First-principles data

Measurements on BiVO4 (I41/a) find a = 5.147, c = 11.722 Å (tetragonal scheelite type). When tetragonal scheelite bismuth vanadate is calculated with LAK, the unit cell dimension a is 5.170 Å and the lattice parameter c is 11.812 Å.

When CsCdInTe3 in C2/c, monoclinic is calculated with HSEsol, the unit cell dimension a is 12.551 Å, the cell parameter along the b axis is 12.551 Å, the lattice parameter c is 24.326 Å and the angle β between lattice vectors a and c is 97.39 degrees.

In experiments on Sr2ZnSn2OS6 (P-421m), a = 9.664, c = 6.33 Å (tetragonal). We ran r2SCAN meta-GGA on Sr2ZnSn2OS6 in P-421m, tetragonal and found that its unit cell dimension a is 9.709 Å and its lattice parameter c is 6.372 Å.

In experiments on GeO2 (P42/mnm), a = 4.394, c = 2.852 Å (rutile). When rutile germanium dioxide in P42/mnm, tetragonal is calculated with r2SCAN meta-GGA, the unit cell dimension a is 4.411 Å and the lattice parameter c is 2.870 Å.

Experiment gives Cu2SnS3 (Cc) a = 6.65, b = 11.53, c = 6.66 Å (powder, on the paper's own axes). We ran r2SCAN meta-GGA on mohite (dicopper tin trisulfide) and found that its unit cell dimension a is 6.648 Å, its cell parameter along the b axis is 11.516 Å and its lattice parameter c is 6.670 Å.

As measured, BiI3 (R-3) has a = 7.512, c = 20.7 Å (polycrystal). We ran SCAN on rhombohedral bismuth triiodide and found that its unit cell dimension a is 7.656 Å and its lattice parameter c is 21.430 Å.

Experiment gives La3Te4 (I-43d) a = 9.634 Å (Th3P4 type). We ran DFT (PBE) on La3Te4 in I-43d, cubic and found that its unit cell dimension a is 9.691 Å.

When Cs3Nb2AsSe11 in Cc, monoclinic is calculated with DFT (PBEsol), the unit cell dimension a is 15.042 Å, the cell parameter along the b axis is 13.908 Å, the lattice parameter c is 10.083 Å and the angle β between lattice vectors a and c is 96.86 degrees.

In the lab, LiNO3 (R-3c) shows a = 4.692, c = 15.215 Å (single crystal, single-crystal X-ray diffraction). When LiNO3 in R-3c is calculated with LAK, the unit cell dimension a is 4.673 Å and the lattice parameter c is 14.933 Å.

In the lab, Ru2MnSi (Fm-3m) shows a = 5.887 Å (powder). We ran vdW-DF2 on Heusler Ru2MnSi and found that its unit cell dimension a is 6.040 Å.

Experimentally, ErVO4 (I41/amd) has a = 7.098, c = 6.272 Å (diffraction). When zircon-type erbium orthovanadate is calculated with DFT-LDA, the unit cell dimension a is 6.974 Å and the lattice parameter c is 6.136 Å.

As measured, SrMn2As2 (P-3m1) has a = 4.296, c = 7.3 Å (trigonal CaAl2Si2-type, 300 K, hexagonal setting, powder XRD Rietveld). When SrMn2As2 in P-3m1, trigonal is calculated with rVV10, the unit cell dimension a is 4.231 Å and the lattice parameter c is 7.293 Å.

Measurements on ScIr (Pm-3m) find a = 3.206 Å (diffraction). We ran DFT (PBEsol) on B2 ScIr in Pm-3m and found that its unit cell dimension a is 3.189 Å.

Experimentally, Y3Ga5O12 (Ia-3d) has a = 12.273 Å. When yttrium gallium garnet (Y3Ga5O12) is calculated with r2SCANh, the unit cell dimension a is 12.251 Å.

Experimentally, AgGaSe2 (I-42d) has a = 5.985, c = 10.9 Å (chalcopyrite, 298 K). When chalcopyrite silver gallium selenide in I-42d, tetragonal is calculated with PBE+D3, the unit cell dimension a is 5.980 Å and the lattice parameter c is 11.033 Å.

Experiment gives FeSO4 (Pnma) a = 8.704, b = 6.801, c = 4.787 Å (293 K, diffraction, on the paper's own axes). We ran r2SCAN+D4 on beta-ferrous sulfate and found that its unit cell dimension a is 8.701 Å, its cell parameter along the b axis is 6.741 Å and its lattice parameter c is 4.773 Å.